Q: What does DFT-LDA give for trigonal BiCdKBr$_6$ (space group P312)?
A: The V/N is 32.7 A^3/atom.

Q: What does DFT (PBEsol) give for tetragonal Ga$_2$NbTi$_2$ (space group P4/mbm)?
A: The V/N is 16.0 A^3/atom.

Task: estimate the MACE-MPA-0 (machine-learned potential) result for monoclinic GaZnAgSe$_3$ (space group Cm) (uniaxial strain ε = +1% along [010]).
Answer: V/N 25.3 A^3/atom

Task: estimate the OFR2 result for tetragonal AlCu$_3$Ag$_4$ (space group I4/mmm).
Answer: V/N 14.5 A^3/atom

Task: estimate the DFT (PBEsol) result for A15 Cr3Rh (space group Pm-3n) (-0.5% biaxial strain in the (001) plane).
Answer: V/N 11.9 A^3/atom

Q: What does SevenNet-0 (machine-learned potential) give for monoclinic GaAgMg$_2$SeS$_3$ (space group Cm)?
A: The V/N is 23.6 A^3/atom.

Q: What does DFT (PBEsol) give for SrTiV2O8 (space group P-3m1) (started as P-3)?
A: The V/N is 14.5 A^3/atom.

Q: What does DFT (PBEsol) give for Cu4ScInAl2S4Se4 (space group C2) (-1% biaxial strain in the (100) plane)?
A: The V/N is 20.6 A^3/atom.

Task: estimate the HSE06 hybrid DFT result for hexagonal Sn$_4$C$_2$TeSe (space group P$\bar{6}$m2) (3 GPa).
Answer: V/N 19.4 A^3/atom

Q: What does DFT (PBEsol) give for monoclinic Be$_4$KAs$_2$P (space group C2/m) (remark: doubtful: it relaxed to a cell whose proportions differ from the given one's by over 8%)?
A: The V/N is 16.3 A^3/atom.

Experiment gives unstrained Nb2O5 (C2/c) a volume of 11.91 Å³/atom (diffraction).
Task: estimate the HISS result for N-niobium pentoxide (space group C2/m) ((001) biaxial strain, ε = +1%).
Answer: V/N 14.0 A^3/atom

As measured, C10H10Cl2HgN6O2 (P-1) at ambient pressure has a volume of 11.54 Å³/atom (298 K, diffraction).
Q: What does r²SCAN+D3(BJ) give for triclinic C$_{10}$H$_{10}$Cl$_2$HgN$_6$O$_2$ (space group P$\bar{1}$) (4.5 GPa)?
A: The V/N is 9.2 A^3/atom.

Q: What does r2SCAN meta-GGA give for Ge3Sn4C5 (space group P3m1)?
A: The V/N is 16.4 A^3/atom.

Q: What does DFT (PBEsol) give for tetragonal Ag$_2$LaO$_4$ (space group I4$_1$/a) ((001) biaxial strain, ε = -0.75%)?
A: The V/N is 13.3 A^3/atom.

Task: estimate the MACE-MPA-0 (machine-learned potential) result for Zr2Si5C4Ge3 (space group R3m) (at 1 GPa) (remark: doubtful: it relaxed to a cell whose proportions differ from the given one's by over 8%).
Answer: V/N 15.3 A^3/atom

When unstrained Pt3Fe (Pm-3m) is measured, the volume is 14.42 Å³/atom (diffraction).
Q: What does r²SCAN+rVV10 give for tetragonal Pt$_3$Fe (space group I4/mmm) ((001) biaxial strain, ε = -1.5%)?
A: The V/N is 14.4 A^3/atom.

Q: What does r2SCAN meta-GGA give for orthorhombic Zn$_3$Pt$_5$ (space group Cmmm)?
A: The V/N is 14.6 A^3/atom.

Task: estimate the SevenNet-0 (machine-learned potential) result for hexagonal Ni$_3$TiGe$_2$ (space group P6$_3$/mmc) (uniaxial strain ε = -2.4% along [0001]).
Answer: V/N 12.8 A^3/atom

When Sn (I41/amd) is measured, the volume is 27.06 Å³/atom (298 K, diffraction).
Q: What does DFT (PBEsol) give for hexagonal close-packed tin?
A: The V/N is 26.2 A^3/atom.

Measurements on C4H12CuN2O6 (C2/c) find a volume of 8.51 Å³/atom (diffraction).
Task: estimate the r²SCAN+D3(BJ) result for monoclinic C$_4$H$_{12}$CuN$_2$O$_6$ (space group C2/c).
Answer: V/N 8.0 A^3/atom

Q: What does DFT (PBEsol) give for In5AlP2As4 (space group P4mm)?
A: The V/N is 21.2 A^3/atom.

Q: What does r2SCAN meta-GGA give for tetragonal Ag$_5$PO$_4$Te (space group P4/nmm)?
A: The V/N is 16.4 A^3/atom.

Q: What does MACE-MPA-0 (machine-learned potential) give for Cd₆SSeTe₄ (space group #164)?
A: The V/N is 26.7 A^3/atom.

Q: What does DFT (PBEsol) give for tetragonal NiPd$_3$Fe$_4$ (space group I4/mmm) ((001) biaxial strain, ε = -1.6%)?
A: The V/N is 12.4 A^3/atom.